{"compound": "beta-gallium mononitride", "system": "+0.8% uniaxial strain along [110]", "method": "GGA-PBEsol", "effective mass of electrons [m₀]": 0.16, "experimental value": "unstrained GaN (zincblende, F-43m): electron mass 0.15 m_e"}
{"compound": "Hf2N2O", "space_group": "C2/m", "system": "-2% biaxial strain in the (001) plane", "method": "GGA-PBEsol", "effective mass of electrons [m₀]": 1.47}
{"compound": "Ga3In2P5", "space_group": "#8", "system": "+2.4% uniaxial strain along [010], other dimensions held", "method": "r²SCAN", "effective mass of electrons [m₀]": 0.10}
{"compound": "Sr2TeSe2", "space_group": "I4/mmm", "system": "at 4 GPa", "method": "r²SCAN", "effective mass of electrons [m₀]": 0.31}
{"compound": "C4H6N2S2Sn", "space_group": "#59", "system": "at 4 GPa", "method": "rVV10", "effective mass of electrons [m₀]": 0.86}
{"compound": "Mg2MoO5", "space_group": "Cmcm", "system": "at 5 GPa", "method": "GLLB-SC", "effective mass of electrons [m₀]": 1.66}
{"compound": "Lu2S3", "space_group": "R-3m", "method": "MGGAC", "effective mass of electrons [m₀]": 0.61}
{"compound": "Sc3GaAl4N8", "space_group": "Cm", "system": "+1% biaxial strain in the (010) plane", "method": "MS-B86bl", "effective mass of electrons [m₀]": 0.33}
{"compound": "germanium(IV) oxide (GeO2)", "space_group": "#12", "method": "GGA-PBEsol", "effective mass of electrons [m₀]": 0.54}
{"compound": "Ge3N8Si3", "space_group": "#146", "method": "GLLB-SC", "effective mass of electrons [m₀]": 0.35}
{"compound": "CsKZn2As2", "space_group": "P-3m1", "method": "r²SCAN", "effective mass of electrons [m₀]": 0.09}
{"compound": "Mg2SiS4", "space_group": "P-3m1", "system": "-2% uniaxial strain along [11-20]", "method": "SCAN+rVV10", "effective mass of electrons [m₀]": 0.34}
{"compound": "CS2", "space_group": "P42/mnm", "method": "HSE", "remark": "doubtful", "effective mass of electrons [m₀]": 1.05}
{"compound": "higher manganese silicide Mn4Si7", "system": "-0.8% uniaxial strain along [001]", "method": "TM", "remark": "doubtful: the result may have an error that comes from the set-up or the analysis", "effective mass of electrons [m₀]": 2.89}
{"compound": "zinc monoselenide (ZnSe)", "space_group": "#136", "system": "+0.75% biaxial strain in the (100) plane", "method": "HSE", "effective mass of electrons [m₀]": 0.14, "experimental value": "unstrained ZnSe (F-43m): electron mass 0.13 m_e"}
{"compound": "AgGaMg2O3Se", "space_group": "#8", "method": "r²SCAN", "effective mass of electrons [m₀]": 0.22}
{"compound": "C14H8S2", "space_group": "#14", "method": "PBEsol+D3(BJ)", "remark": "doubtful", "effective mass of electrons [m₀]": 2.38}
{"compound": "Ag2AuCsS2", "space_group": "#15", "method": "r²SCAN", "effective mass of electrons [m₀]": 0.48}
{"compound": "gallium antimonate (GaSbO4)", "space_group": "#12", "method": "r²SCAN", "effective mass of electrons [m₀]": 0.25}
{"compound": "C16H30Si2", "space_group": "P-1", "system": "at 1.5 GPa", "method": "sX-LDA", "remark": "doubtful", "effective mass of electrons [m₀]": 3.07}
{"compound": "PPbRb", "space_group": "#186", "system": "on the lattice of RbPbAs", "method": "r²SCAN", "effective mass of electrons [m₀]": 0.62}
{"compound": "PbSSe3Zn3", "space_group": "#25", "method": "GGA-PBEsol", "effective mass of electrons [m₀]": 0.29}
{"compound": "Ga2In4SSe5", "space_group": "#156", "system": "+2.4% uniaxial strain along [1-100], other dimensions held", "method": "r²SCAN+D3(BJ)", "effective mass of electrons [m₀]": 0.13}
{"compound": "Rb2LaInO4", "space_group": "P2/m", "method": "mBEEF", "effective mass of electrons [m₀]": 0.37}
{"compound": "Ga4AlAsP4", "space_group": "Imm2", "method": "HLE16", "effective mass of electrons [m₀]": 0.16}
{"compound": "Au2K2Te4Zr", "space_group": "#21", "method": "GGA-PBEsol", "remark": "doubtful", "effective mass of electrons [m₀]": 0.43}
{"compound": "GeH4", "space_group": "C2/c", "system": "at 2 GPa", "method": "r²SCAN+D3(BJ)", "effective mass of electrons [m₀]": 0.48}
{"compound": "HMnOI", "space_group": "Pmc21", "system": "-3% biaxial strain in the (010) plane, other dimensions held", "method": "GGA-PBEsol", "effective mass of electrons [m₀]": 0.47}
{"compound": "C52H46S4", "space_group": "#2", "method": "TM", "remark": "doubtful", "effective mass of electrons [m₀]": 2.59}
{"compound": "B2O6PbSn", "space_group": "#148", "method": "TASK", "effective mass of electrons [m₀]": 0.57}
{"compound": "Cd2Be2SeTe3", "space_group": "P3m1", "method": "GLLB-SC", "effective mass of electrons [m₀]": 0.17}
{"compound": "CdMgSe6Zn4", "space_group": "#156", "method": "SCAN", "effective mass of electrons [m₀]": 0.12}